Calculations on HfMn₂ (P6₃/mmc) with PBEsol yield a formation energy from the elements of -0.30 eV atom⁻¹. Experiment gives HfMn2 (P63/mmc) a formation enthalpy of -61 kJ/mol, or -0.21 eV per atom (give or take 0.021, by direct synthesis calorimetry).
With PBEsol, we obtain for SnPb₂SeTe₂ (P-3m1) a formation energy from the elements of -0.40 eV atom⁻¹.
Calculations on GeSSe (P3m1) with PBE+D3 yield a formation energy from the elements of -0.21 eV atom⁻¹.
With r2SCAN, we obtain for BaCaTiNbO6 (P4mm) (remark: doubtful: it includes the strain energy of another functional's geometry) a formation energy from the elements of -3.20 eV atom⁻¹.